Computed values

| crystal | space group | system | functional | result | lab value |
|---|---|---|---|---|---|
| Ce3 Sn1 | #221 | - | r2SCAN | theoretical bandgap 0.00 eV | band gap 0 eV (a metal, no gap) |
| Ba1 O6 Sr1 Ti2 | #225 | -1.5% (111) biaxial strain | MACE-MPA-0 (machine-learned potential) | energy difference ΔE with respect to the unstrained lattice 6.829 meV atom⁻¹; avg. in-plane stress (+ = tension) -5.875 GPa | - |
| Co1 Ir1 Ni1 Si6 | #107 | -1.5% (001) biaxial strain | PBE | volume 13.8 Å³ per atom | - |
| Al4 S1 Se1 Te2 | #156 | - | PET-OMAD-S+D3(BJ) (machine-learned potential) | bulk modulus 35 GPa | - |
| C1 N3 Ti4 | #47 | +4.5% (001) biaxial strain | MACE-MPA-0 (machine-learned potential) | energy difference ΔE with respect to the unstrained lattice 65.93 meV atom⁻¹; avg. in-plane stress (+ = tension) 22.24 GPa | - |
| In2AlP2Sb | P3m1 | - | PET-OMAD-S (machine-learned potential) | E_form -0.19 eV/atom | - |
| O3 Sn1 Sr1 | #127 | -0.75% (001) biaxial strain | PBE | relative change in the (001) interplanar spacing 0.535 % | - |
| ordered W₀.₅Mo₀.₅O₃ | #123 | - | PBE | volume 13.9 Å³ per atom | - |
| Pd2AuNiGe2 | P-6m2 | - | MACE-MPA-0 (machine-learned potential) | lowest optical phonon frequency at Γ (imaginary shown as negative) -74.54 cm^-1 | - |
| ScGa2AlN4 | P3m1 | at 16 GPa | PBE | ε(0) 10.3 | - |
| anti-NiAs-type NbN | - | - | LDA | density of states within about 0.2 eV of the Fermi energy 0.199 states/eV per atom; average Fermi velocity 4.824 10⁵ m/s; modulus of rigidity (Hill average) 218.7 GPa; VRH Young's modulus 544.8 GPa; C11 643.9 GPa; C12 239.0 GPa | NbN (hexagonal epsilon, P63/mmc): shear modulus 201 GPa (ceramic, 300 K, ultrasonic measurements); NbN (ε, hexagonal, P63/mmc): Young's modulus 480 GPa |
| Al1 In1 O3 | #146 | -1.5% biaxial strain in (0001), no Poisson relaxation | MACE-MPA-0 (machine-learned potential) | energy difference ΔE with respect to the unstrained lattice 7.146 meV atom⁻¹; avg. in-plane stress (+ = tension) -6.799 GPa | - |